NiCuIn4 (space group P4/mmm), at 1.5 GPa; HSE06; mean density of states in a window of roughly ±0.2 eV centred on E<sub>F</sub>: 0.290 states/eV per atom
ordered ZnS<sub>0.2</sub>Se<sub>0.8</sub> (space group #160), -2.4% biaxial strain parallel to (11-20); DD-RSH-CAM; calculated energy band gap: 2.95 eV; vs observed: ZnS0.2Se0.8 (P63mc): band gap 2.84 eV (nanostructure, UV-vis absorption edge)
CaGeO<sub>3</sub> perovskite (space group #62); LDA (VWN); calculated energy band gap: 2.26 eV
HfNbCN (space group #123); r2SCAN (remark: without LO-TO splitting); highest-frequency Γ mode without LO–TO splitting: 568 cm-1
LaPtAu<sub>2</sub> (space group #139); r2SCAN+SOC; V/N: 20.6 Å^3/atom
ordered PtS<sub>0.75</sub>Se<sub>1.25</sub> (space group #156); HSE06+D3(BJ) (remark: doubtful: it relaxed to a cell whose proportions differ from the given one's by over 8%); heat of formation: -0.49 eV/atom
B<sub>3</sub>NP<sub>2</sub> (space group #44), uniaxial strain ∥ [001]: +3.6%, transverse dimensions constant; GFN1-xTB (tight binding); calculated energy band gap: 1.90 eV
SrLa<sub>3</sub>Zn<sub>2</sub> (space group #123); PET-OMAD-S (machine-learned potential); bulk modulus: 28 GPa
Cs<sub>2</sub>LiSbBr<sub>6</sub> (space group #225); evGW0@PBEsol; calculated energy band gap: 3.79 eV
AuVO<sub>3</sub> (space group #8); PBEsol; bulk modulus: 81 GPa
MnInGaTe<sub>4</sub> (space group #82); PBEsol (remark: not the ground state); bulk modulus: 30 GPa
ordered AuMg<sub>0.5</sub>Zn<sub>0.5</sub> (space group #123); LAK; mean density of states in a window of roughly ±0.2 eV centred on E<sub>F</sub>: 0.233 states/eV per atom
Mg<sub>6</sub>PtAg (space group #139); PET-OMat-S (machine-learned potential); heat of formation: -0.30 eV/atom
Gd<sub>2</sub>MnCo<sub>2</sub> (space group #71); PBEsol+DMFT (remark: not the ground state); largest local d moment surviving at long times in the paramagnet: 2.727 μ_B; largest instantaneous d-shell magnetic moment: 3.113 μ_B
Ag<sub>2</sub>GeTe<sub>2</sub>S (space group #36); PET-OMat-S+D3(BJ) (machine-learned potential); V/N: 27.2 Å^3/atom
Hf<sub>3</sub>TaO (space group #221), uniaxial strain ∥ [110]: +4.5%, transverse dimensions constant; PBEsol (remark: without LO-TO splitting); highest-frequency Γ mode without LO–TO splitting: 487 cm-1